Compound  Space group  System  Method  Calculated bandgap [eV]  lab value
Ti₂Al  Immm, #71  -  HSE06  0.0  -
PtPd₂Al  P4/mmm, #123  at the lattice parameters of PtPd₂In  HSE06  0.0  -
CsNaAg₂Te₂  P3̄m1, #164  -  PBEsol  0.6  -
GaBAl₄N₆  Cm, #8  -  PBEsol  2.9  -
CuNi₂InSb  P3m1, #156  -  r²SCAN+rVV10  0.0  -
CuAgS₄O₁₀  P1̄, #2  -  HLE16  0.1  -
GaAl₅PAs₅  P3m1, #156  ε_biax = +2.4% in the (0001) plane, all other strains zero  optB86b-vdW  1.0  -
Ga₂O₃ (gallium(III) oxide)  R3̄, #148  at a pressure of 3 GPa  B1WC  4.5  Ga2O3 (C2/m) at ambient pressure: band gap 4.85 eV (300 K)
SiP  R3m  +1% uniaxial strain along [1-100]  HSE06+D3(BJ)  0.7  unstrained SiP (Cmc21): band gap 1.71 eV
CsNaPbF₆  P312, #149  -  optB88-vdW  3.6  -
coesite (silica)  -  ε_biax = +1% in the (010) plane, all other strains zero  PBEsol+D3(BJ)  5.6  unstrained SiO2 (phase not stated): band gap 9.0 eV (indirect)
Sr₂CdPSb  Cmc2₁, #36  at the lattice parameters of Sr₂CdAsSb  DD-RSH-CAM  1.0  -
Sn₂GeSi  P6̄m2, #187  -  HSE12s  0.4  -
NaAg₂TlCl₆  R3, #146  -  WC  0.5  -
Y₃Ir₂CuAl₃  P6̄2m, #189  -  HISS  0.0  -
Sn₅Ge₃  P1, #1  -  HSE06  0.0  -
Sr₂Ga₂Al₂Te₅S₃  P1, #1  -  PBEsol  1.5  -
ScGaZnO₄  R3m, #160  -  HSE06  4.2  -
SrGeSb₂O₈  C2/m, #12  -  CAM-B3LYP  6.7  -
Ca₄As₂HBr  R3̄m, #166  at the lattice parameters of Sr₄As₂HBr  HSE06  2.5  -
Ga2AlB3N2P4  Cm  -  SCAN+rVV10  0.4  -
Be₂ZnSe₃  Cc, #9  +1.2% (001) biaxial strain  HSE06  3.5  -
2Ha-tantalum diselenide  -  [11̄00] axis strained uniaxially by +1.6%  SCAN  0.0  unstrained TaSe2 (P63/mmc): band gap 0 eV (a metal, no gap)
Cs₃NaAuI₂Cl  Pm, #6  -  HSE06  3.9  -
CsRb₂Au₃P₂  R3̄m, #166  -  HSE06  1.8  -
Rb₂H₂SSe  Pm, #6  -  revPBE0  4.8  -
PdSn2  Fm-3m  -3% uniaxial strain along [001]  revTPSS  0.0  unstrained PdSn2 (phase not stated): band gap 0 eV (a metal, no gap)
K₂Tl₃InCl₆  C2, #5  -  LDA  2.6  -
GeP  P-3m1  on the lattice of SiP  rVV10  0.0  unstrained GeP (C2/m): band gap 0.9 eV
La₃ZnCdSn₂  Imm2, #44  -  MS0  0.0  -
InGa₂Al₂P₅  I4̄m2, #119  at the lattice parameters of InGa₂Al₂As₅  r2SCAN  1.4  -
Cd₂MgS₂Te  Imm2, #44  -  HSE06  1.7  -